Computed values

crystal; space group; system; method; result; measured
CuF3; Im-3; -; DFT (PBEsol); density of states within about 0.4 eV of the Fermi energy 0.441 states/eV per atom; -
MgLaZnIn2; I-4m2; silver dopant on an indium site, 1 of 10 replaced; DFT (PBEsol); density of states within about 0.4 eV of the Fermi energy 0.433 states/eV per atom; -
RuIrNi2Al4; R-3m; indium dopant on an iridium site, 1 of 4 replaced; optB88-vdW; density of states within about 0.4 eV of the Fermi energy 0.466 states/eV per atom; -
Hf2TiNbN4; I-4m2; neutral nitrogen vacancy defect (next to 3 Hf, 1 Nb and 2 Ti), simulation box of 32 atoms; hybrid DFT (HSE06); density of states within about 0.4 eV of the Fermi energy 0.337 states/eV per atom; -
TiNi5As; P4/mmm; neutral arsenic on the nickel site (10-fold site), simulation box of 28 atoms; rev-vdW-DF2; density of states within about 0.4 eV of the Fermi energy 0.625 states/eV per atom; -
Ta4Nb3; C2/m; -; DFT (r2SCAN); density of states within about 0.4 eV of the Fermi energy 1.301 states/eV per atom; -
Ba4Ru3O10; Cmce; -; DFT (PBEsol); "density of states within about 0.4 eV of the Fermi energy 0.555 states/eV per atom; spin polarization around the Fermi energy -3.72 %; maximum site-projected spin moment 0.493 μB"; ordered moment = 1 μB (for Ru, neutron powder diffraction)
InB3N4; P3m1; -; DFT (PBEsol); density of states within about 0.4 eV of the Fermi energy 0.138 states/eV per atom; -
TiMoTe4; P-3m1; -; vdW-DF3-opt1; density of states within about 0.4 eV of the Fermi energy 0.411 states/eV per atom; -
TiCrAs; P-62m; aluminum dopant on an arsenic site (next to 6 Cr and 3 Ti), 1 of 9 replaced; DFT (LDA); "density of states within about 0.4 eV of the Fermi energy 0.874 states/eV per atom; maximum site-projected spin moment 0.004 μB"; -
ordered Hf0.5Zr0.5Sb0.5As0.5; P-6m2; -; HSE12; density of states within about 0.4 eV of the Fermi energy 0.218 states/eV per atom; -
La5YAs6; C2/m; neutral arsenic vacancy defect (site 1 of 2), simulation box of 36 atoms; DFT (LDA); density of states within about 0.4 eV of the Fermi energy 0.266 states/eV per atom; -
Nb2Mo2O9N; Imma; widely separated impurity pair; DFT (LDA); density of states within about 0.4 eV of the Fermi energy 0.173 states/eV per atom; -
HfTi3Cu2; P4mm; -; DFT (r2SCAN); density of states within about 0.4 eV of the Fermi energy 0.649 states/eV per atom; -
Au2Bi3; P63/mmc; -; WC; density of states within about 0.4 eV of the Fermi energy 0.388 states/eV per atom; -
Ga4AlN2As3; R3m; -; HISS; density of states within about 0.4 eV of the Fermi energy 0.037 states/eV per atom; -
Zr2TaSe5Te; P1; neutral Ta vacancy, 36-atom cell; HSE06+D3(BJ); density of states within about 0.4 eV of the Fermi energy 0.138 states/eV per atom; -
θ-TaN; P-6m2; -; HISS; density of states within about 0.4 eV of the Fermi energy 0.018 states/eV per atom; -
A15 Ta3Pt; -; aluminum dopant on a platinum site, 1 of 8 replaced; r²SCAN+SOC; density of states within about 0.4 eV of the Fermi energy 0.763 states/eV per atom; -
YScInAl; F-43m; neutral scandium vacancy defect, simulation box of 32 atoms; r²SCAN+D3(BJ)-ATM+SOC; density of states within about 0.4 eV of the Fermi energy 0.509 states/eV per atom; -
Co2AlGa; Fm-3m; -; DFT (PBEsol); density of states within about 0.4 eV of the Fermi energy 0.554 states/eV per atom; -
TaNb3Se3S3; Pm; -; BEEF-vdW; "density of states within about 0.4 eV of the Fermi energy 0.475 states/eV per atom; ΔE_mix vs. Pm Nb4Se3S3 and Pm Ta4Se3S3 -4.602 meV atom⁻¹"; -
PdNi2Ge4; R-3m; iron dopant on a nickel site, 1 of 8 replaced; DFT (r2SCAN); density of states within about 0.4 eV of the Fermi energy 0.368 states/eV per atom; -
NiAs-type AlP; -; gold dopant on an aluminum site, 1 of 18 replaced; MN12-SX; density of states within about 0.4 eV of the Fermi energy 0.156 states/eV per atom; -
L12 TaRh3; Pm-3m; Al substituting for Rh, 16.7% Al; optB88-vdW; density of states within about 0.4 eV of the Fermi energy 0.573 states/eV per atom; -
Y3Pt2Ni; P4/mmm; -; WC; density of states within about 0.4 eV of the Fermi energy 0.591 states/eV per atom; -
Mg4Ag3In; P4/mmm; neutral silver vacancy defect (site 2 of 3), simulation box of 64 atoms; DFT (PBEsol); density of states within about 0.4 eV of the Fermi energy 0.283 states/eV per atom; -
TiMoMn4; F-43m; iron dopant on a manganese site, 1 of 16 replaced; DFT (LDA); density of states within about 0.4 eV of the Fermi energy 1.456 states/eV per atom; -
Ba3ScPb2O9; P-3m1; -; SG4; density of states within about 0.4 eV of the Fermi energy 0.676 states/eV per atom; -
Ta3PbS6; P63/mcm; -; DFT (r2SCAN); density of states within about 0.4 eV of the Fermi energy 0.295 states/eV per atom; -
BaGaGe; P63/mmc; Si substituting for Ge, 6.25% Si; DFT (r2SCAN); density of states within about 0.4 eV of the Fermi energy 0.422 states/eV per atom; -
Ni4Cu3Zn; I4/mmm; -; DFT (PBEsol); density of states within about 0.4 eV of the Fermi energy 1.343 states/eV per atom; -